- HfSnSe2Te2 (P-3m1), -2.4% uniaxial strain along [0001]: HSE12s theoretical band gap 0.0 eV
- MgFe2O3 (C2/m), at 1.5 GPa: DFT-HSE06 (remark: not the ground state; doubtful) theoretical band gap 2.7 eV
- monoclinic Na4AuI2Cl (P2/m, monoclinic): r2SCAN+D3(BJ)-ATM+SOC theoretical band gap 2.5 eV
- hexagonal KBC (P6_3/mmc, hexagonal): DFT-HSE06 theoretical band gap 1.1 eV
- Zn5S2Se3 (R-3m): DFT-r2SCAN theoretical band gap 0.0 eV [experiment: ZnS0.4Se0.6 (alloy, F-43m): band gap 2.83 eV (film, optical transmittance)]
- Ca2ZnO3 (P-3m1): DFT-HSE06 theoretical band gap 4.8 eV
- tetragonal Cs2BaH4 (I4/mmm, tetragonal): OFR2 theoretical band gap 2.6 eV
- rhombohedral In4LiI5 (R-3m, rhombohedral), in the unit cell of Ag4LiI5: DFT-HSE06 theoretical band gap 0.0 eV
- rhombohedral SrAl (R-3m, rhombohedral): r2SCAN+D3(BJ) theoretical band gap 0.0 eV
- orthorhombic Pt3Rh (Cmmm, orthorhombic): HISS+SOC theoretical band gap 0.0 eV
- rhombohedral Li4BaSb2 (R-3m, rhombohedral): GW (G0W0 from PBEsol) theoretical band gap 1.1 eV
- orthorhombic In3BP4 (Amm2, orthorhombic): DFT-r2SCAN theoretical band gap 0.3 eV
- rhombohedral YInS2 (R-3m, rhombohedral): SCAN theoretical band gap 1.3 eV
- cubic TiIrCdAl (F-43m, cubic): DFT-r2SCAN theoretical band gap 0.4 eV
- MgB2SiO6 (R-3): r2SCAN50 theoretical band gap 11.6 eV
- Mo2Co3Cu (R-3m): HSEsol theoretical band gap 0.0 eV